First-principles data

compound; symmetry; system; experimental value; method; remark; result
AgAu; R-3m; -; -; EAM (force field); -; volume 16.8 Å³ per atom
Hg3Mg3SeS5; P31m; -; -; LDA; -; electron effective mass 0.07 electron masses
Ge2S5Sc2; P-3m1; -; -; PET-OMat-S (machine-learned potential); doubtful: it includes the strain energy of another functional's geometry; formation energy -1.10 eV per atom
InGaAsBi; R3m; (11-20) surface, 4.4 Å film; -; HSE06+D4; -; ionization energy 5.03 eV
orthorhombic NiGe; Pnma; -; -; LDA; doubtful: it includes the strain energy of another functional's geometry; formation energy -0.36 eV per atom
Ge2SSe2Sn; P3m1; (11-20)-oriented surface, 5.9 Å thick film; -; HSE03; -; electron affinity 4.00 eV
InN5Sc2Y2; C2/m; V_{N}^{×} (next to 2 In, 1 Sc and 3 Y), 30-atom supercell, referenced to the pure elements; -; PBE; -; formation energy 2.17 eV
ilmenite NiTiO3; R-3; -; ordered moment = 2.25 μB (for Ni); r2SCAN+rVV10; not the ground state; largest spin moment on one atom 1.627 μB
Co2NiSi6; I4/mmm; (100)-oriented surface, 5.7 Å thick film; -; PBE; -; surface energy 1.62 J/m²
Al2GaInN4; P-42m; V_{In}^{×}, 64-atom supercell; -; r2SCAN; -; "mean outward shift of the defect site's first shell of neighbours 0.037 Å; largest shift of a host atom 0.045 Å"
trigonal LiNbO3; -; (11-20)-oriented surface, 10.1 Å thick film; LiNbO3 (R3c): electron affinity = 1.5 eV; PBE; -; electron affinity 3.97 eV
GeSb2Se2Te2; R3m; -; -; HSE06; doubtful: the gap is so narrow that the bands may be crossed or inverted; calculated band gap 0.07 eV